Simulation summary

With r²SCAN, we obtain for PbAg2O2 in I41/amd a V/N of 16.9 Å^3/atom. Measurements on PbAg2O2 (C2/c) find a volume of 17.34 Å³/atom (diffraction). Calculations on Rb2Pd3Se4 in Fddd (+0.75% biaxial strain in the (001) plane) with MACE-MPA-0+D3(BJ) (machine-learned potential) yield a V/N of 26.2 Å^3/atom. With GFN1-xTB (tight binding), we obtain for Nb$_2$WMoSe$_8$ in Imm2 ((010) plane strained biaxially by +3%) a V/N of 19.5 Å^3/atom. Calculations on B$_{13}$C$_2$ in R$\bar{3}$m ((10$\bar{1}$0) plane strained biaxially by +1.5%) with PBE yield a V/N of 7.6 Å^3/atom. With SevenNet-l3i5 (machine-learned potential), we obtain for HfW$_2$MoN$_4$ in P$\bar{6}$m2 (+1.5% axial strain in the [0001] direction) a V/N of 10.7 Å^3/atom. Calculations on VN in P4/nmm (P = 4 GPa) with GFN1-xTB (tight binding) (remark: doubtful) yield a V/N of 8.1 Å^3/atom. Experiment gives VN (Fm-3m) at ambient pressure a volume of 8.77 Å³/atom (diffraction). With GFN1-xTB (tight binding), we obtain for RuCo$_2$Ni$_2$Si$_{10}$ in I4mm (P = 8 GPa) a V/N of 13.8 Å^3/atom. Calculations on Nb$_2$HfN$_3$ in C2/m with r²SCAN yield a V/N of 11.1 Å^3/atom. With PET-OMAD-S (machine-learned potential), we obtain for Cd$_3$HgTe$_4$ in P$\bar{4}$3m (P = 8 GPa) a V/N of 29.9 Å^3/atom. Calculations on VNbC$_2$ in P$\bar{6}$m2 with PBE yield a V/N of 12.0 Å^3/atom. With PBE, we obtain for cubic SrTiO$_3$ a V/N of 12.2 Å^3/atom. In the lab, it shows a volume of 11.91 Å³/atom (diffraction). Calculations on CdZn$_3$S$_2$Te$_2$ in Amm2 (chemically ordered, Ima2) with Stillinger-Weber (force field) yield a V/N of 25.3 Å^3/atom. Calculations on 4H-Ge ((0001) plane strained biaxially by +3%) with r²SCAN yield a V/N of 24.0 Å^3/atom. In the lab, unstrained Ge (Fd-3m) shows a volume of 22.64 Å³/atom (298 K, diffraction). With r²SCAN, we obtain for SiSn in P6$_3$mc (+2% axial strain in the [1$\bar{1}$00] direction) a V/N of 27.5 Å^3/atom. With PBE+U, we obtain for LiCoNbO4 in P4322 a V/N of 11.5 Å^3/atom. Calculations on Sn$_4$C$_3$Ge in R3m with LDA yield a V/N of 18.5 Å^3/atom.